Calculated properties

When NbNO (P21/c) is measured, the band gap is 2.1 eV (film). At the hybrid DFT (HSE06) level, β-NbNO (+1.5% biaxial strain in the (010) plane, other dimensions held) shows a calculated band-gap energy of 2.9 eV.
According to DFT (PBEsol), Y2Ag2Se3S (Cm) (at 8 GPa) has a low-frequency dielectric constant of 16.
At the hybrid DFT (HSE06) level, CdZnSn2O6 (R3, no. 146) shows an E_f of -1.5 eV per atom.
According to r2SCAN+D3(BJ), Ti2CuAl3 (R-3m, no. 166) (+2.25% biaxial strain in the (11-20) plane) has an average volume per atom of 15 Å³/atom.
According to DFT (r2SCAN), Gd6Ga2CO (Fm-3m, no. 225) has a magnetic moment per atom of 4.4 μB per atom.
According to hybrid DFT (HSE06), Hf3C2N (P-3m1, no. 164) (remark: without LO-TO splitting) has a top zone-centre optical mode of 674 1/cm.
At the DFT (r2SCAN) level, RhCoAl2 (Fm-3m, no. 225) (remark: without LO-TO splitting) shows a top zone-centre optical mode of 354 1/cm.
At the DFT (r2SCAN) level, SrGa2S2Se2 (Cccm) shows an average electron effective mass of 0.43 m₀.